DFT results

Calculations on W2Mo3 (Fmmm) with DFT (PBE) yield a theoretical band gap of 0.00 eV.
Calculations on SrCaO2 (R-3m) (-2.4% uniaxial strain along [0001]) with HSE06+D4 yield a theoretical band gap of 4.89 eV.
Calculations on Ba2ScTaO6 (Pmm2) with SCAN yield a theoretical band gap of 1.52 eV. Measurements on Ba2ScTaO6 (Fm-3m) find a band gap of 4.66 eV (powder, diffuse reflectance).
Calculations on Sc3InN4 (C2/m) (+1.5% uniaxial strain along [001]) with PBE0 yield a theoretical band gap of 2.52 eV.
Calculations on SnMgO2 (P4mm) with rev-vdW-DF2 yield a theoretical band gap of 1.78 eV.
With r2SCAN+rVV10, we obtain for WMo3S4Se4 (P3m1) a theoretical band gap of 0.57 eV.
Calculations on Al2InGaO6 (R3) (-0.8% uniaxial strain along [11-20]) with DFT (PBEsol) yield a theoretical band gap of 3.06 eV.
Calculations on Th2CeO6 (Immm) with BLYP yield a theoretical band gap of 1.85 eV.
Calculations on a two-dimensional crystal of In3GaSe4 (+1% biaxial strain in its plane) with HSE06@PBE yield a theoretical band gap of 2.25 eV.
With HSE06@PBE, we obtain for a two-dimensional crystal of InGaSSe (-0.75% biaxial strain in its plane) a theoretical band gap of 2.20 eV.
Calculations on CdZnS2 (Pm) with DFT (PBEsol) yield a theoretical band gap of 1.27 eV.
With DFT (PBE), we obtain for NbAlC2 (P4/mmm) (on the lattice of HfAlC2) a theoretical band gap of 0.00 eV.
With DFT (PBE), we obtain for columbite-type SnO2 a theoretical band gap of 1.09 eV. In the lab, SnO2 (Pbcn) shows a band gap of 3.74 eV (film, optical transmission).
Calculations on AuBiTe2 (P3m1) with RPBE yield a theoretical band gap of 0.00 eV.
With GLLB-SC, we obtain for monoclinic GaAlO3 (C2/m) (+1.8% shear strain between [010] and [001]) a theoretical band gap of 6.10 eV. In the lab, GaAlO3 (alloy, R-3c) shows a band gap of 6.45 eV (film, XPS energy-loss onset).
Calculations on HfNbCN (P-6m2) with DFT-LDA yield a theoretical band gap of 0.00 eV.
With DFT (PBE), we obtain for InLiO (C2/m) a theoretical band gap of 0.00 eV.
Calculations on Ti4Si3Ge (P2/m) (at 5 GPa) with AM05 yield a theoretical band gap of 0.00 eV.
Calculations on Mg5S3SeTe (Imm2) with HSE03 yield a theoretical band gap of 2.46 eV.
Calculations on a two-dimensional crystal of SnSSe with DFT (PBEsol) yield a theoretical band gap of 0.90 eV.
Calculations on BaTe3 (P-421m) (+2.4% uniaxial strain along [100]) with HSE06@PBE yield a theoretical band gap of 1.16 eV.
Calculations on a two-dimensional crystal of Zr2Se3S with hybrid DFT (HSE06) yield a theoretical band gap of 1.25 eV.
Calculations on CsRbSnI6 (P4/nmm) with TPSS yield a theoretical band gap of 0.00 eV.
Calculations on PbCaTi2O6 (R3m) (-3% biaxial strain in the (0001) plane, other dimensions held) with DFT (PBEsol) yield a theoretical band gap of 2.12 eV.